Simulation summary

Ge₃Si₄C₃ (Cm, no. 8) (at 16 GPa) was studied in GFN1-xTB (tight binding), where its mean atomic volume equals 13.5 Å3/atom. Within r2SCAN meta-GGA, Ti₈Ni (I4/mmm, no. 139) (at 12 GPa) is found to have a mean atomic volume of 14.9 Å3/atom. SrAl₂HfO₆ (R32, no. 155) was studied in r2SCAN meta-GGA, where its mean atomic volume equals 10.2 Å3/atom. In₂CuCrS₄ (Amm2, no. 38) was studied in r2SCAN meta-GGA, where its mean atomic volume equals 22.5 Å3/atom. Within r2SCAN+rVV10, MoCr₄Zn (F4̄3m, no. 216) is found to have a mean atomic volume of 12.5 Å3/atom. Sn₂H₂Cl₄ (P2₁/c, no. 14) (at 2 GPa) was studied in DFT-LDA, where its mean atomic volume equals 20.0 Å3/atom. When TaSe2 (P63/mmc) is measured, the volume is 21.75 Å³/atom (diffraction). TaSe2 (Fmm2) was studied in HSE06+D3(BJ), where its mean atomic volume equals 20.7 Å3/atom. Experiment gives Mn2Ga5 (P4/mbm) a volume of 15.19 Å³/atom (293 K, diffraction). Mn₂Ga₅ (P4/mbm, no. 127) was studied in r2SCAN meta-GGA, where its mean atomic volume equals 14.9 Å3/atom. ordered Ta₀.₅Nb₀.₅As (Imm2, no. 44) was studied in PET-OMat-S (machine-learned potential), where its mean atomic volume equals 17.7 Å3/atom. Within r2SCANh, Ba₂AsH (P4/nmm, no. 129) is found to have a mean atomic volume of 28.7 Å3/atom. ordered CuI₀.₇₅Cl₀.₂₅ (P4̄3m, no. 215) (-0.5% biaxial strain in the (001) plane) was studied in GFN1-xTB (tight binding), where its mean atomic volume equals 27.3 Å3/atom. Within DFT-LDA, Fe₇Si (I4/mmm, no. 139) is found to have a mean atomic volume of 10.3 Å3/atom.